With GGA-PBEsol, we obtain for ordered Ge0.5Si0.5C [P-4m2] (biaxially strained by -2% in the (100) plane) a volume of 10.7 Å³/atom.
With PBE+D3(BJ), we obtain for Cd2STe [P-4m2] (+0.75% biaxial strain in the (001) plane) a volume of 29.7 Å³/atom.
Experiment gives unstrained Mo (Im-3m) a volume of 15.58 Å³/atom (diffraction). Calculations on Mo (molybdenum) (under uniaxial strain of +1% in the [111] direction) with PET-MAD-S 1.6 (machine-learned potential) yield a volume of 15.9 Å³/atom.
As measured, InGaO3 (P63/mmc) at ambient pressure has a volume of 11.42 Å³/atom (diffraction). Calculations on hexagonal InGaO3 [P63/mmc] (at 3 GPa) with GGA-PBEsol yield a volume of 11.4 Å³/atom.
With MACE-MPA-0+D3(BJ) (machine-learned potential), we obtain for Al3BN2P2 [P-4m2] a volume of 12.7 Å³/atom.
Experiment gives unstrained TiO2 (I41/amd) a volume of 11.17 Å³/atom (diffraction). Calculations on anatase (titanium dioxide) (biaxially strained by +1% in the (001) plane) with Buckingham (force field) yield a volume of 11.5 Å³/atom.
As measured, LaS (Fm-3m) has a volume of 25.08 Å³/atom (diffraction). Calculations on rock-salt lanthanum monosulfide with GGA-PBEsol yield a volume of 24.5 Å³/atom.
In experiments on unstrained ZnO (P63mc), the volume is 11.80 Å³/atom (diffraction). With Tersoff (force field), we obtain for B3 zinc oxide (under uniaxial strain of +1% in the [001] direction) a volume of 11.8 Å³/atom.
Calculations on zinc-blende boron antimonide with LDA yield a volume of 17.5 Å³/atom.
With PET-MAD-S 1.6 (machine-learned potential), we obtain for In2AlN2Sb [I-4m2] a volume of 18.3 Å³/atom.
Experimentally, NaCl (Fm-3m) at ambient pressure has a volume of 22.43 Å³/atom (298 K, diffraction). Calculations on NaCl (sodium chloride) (at a pressure of 4 GPa) with r²SCAN yield a volume of 19.6 Å³/atom.
In experiments on Li2S (Fm-3m) at ambient pressure, the volume is 15.62 Å³/atom (diffraction). With PET-OMAD-S (machine-learned potential), we obtain for antifluorite lithium sulfide (at a pressure of 5 GPa) a volume of 13.6 Å³/atom.
When SrO (Fm-3m) is measured, the volume is 17.19 Å³/atom (298 K, diffraction). Calculations on rock-salt strontium oxide with GGA-PBE yield a volume of 17.5 Å³/atom.
Calculations on Ti2MoAl5 [P4/mmm] with RPBE yield a volume of 16.0 Å³/atom.
Experiment gives Ta (Im-3m) a volume of 18.01 Å³/atom (diffraction). Calculations on bcc tantalum with GGA-PBEsol yield a volume of 17.6 Å³/atom.
With GGA-PBEsol, we obtain for ordered Ta0.5Nb0.5Si [Fm-3m] a volume of 15.3 Å³/atom.
Calculations on W3Nb2 [I4/mmm] with SevenNet-0 (machine-learned potential) yield a volume of 16.9 Å³/atom.
With GGA-PBEsol, we obtain for Hf4Ni4Sn3Ge [P-43m] a volume of 17.8 Å³/atom.
Measurements on RbCl (Fm-3m) find a volume of 35.60 Å³/atom (diffraction). With GGA-PBEsol, we obtain for rock-salt rubidium chloride a volume of 35.0 Å³/atom.
Experiment gives unstrained RuAl (Pm-3m) a volume of 13.39 Å³/atom (diffraction). Calculations on CsCl-type ruthenium aluminide (biaxially strained by +0.8% in the (001) plane) with SevenNet-0 (machine-learned potential) yield a volume of 13.7 Å³/atom.
In the lab, ScSb (Fm-3m) shows a volume of 25.14 Å³/atom (diffraction). Calculations on rock-salt scandium antimonide with PET-OMAD-S (machine-learned potential) yield a volume of 24.4 Å³/atom.
With MACE-MPA-0 (machine-learned potential), we obtain for ordered Si0.5Ge0.5 [P-6m2] (biaxially strained by +1.2% in the (0001) plane) a volume of 22.2 Å³/atom.
Calculations on ordered Sc0.5Ga0.5N [R-3m] (at a pressure of 16 GPa) with PET-OMat-S (machine-learned potential) yield a volume of 9.9 Å³/atom.
Calculations on TiW2 [I4/mmm] with r²SCAN yield a volume of 15.9 Å³/atom.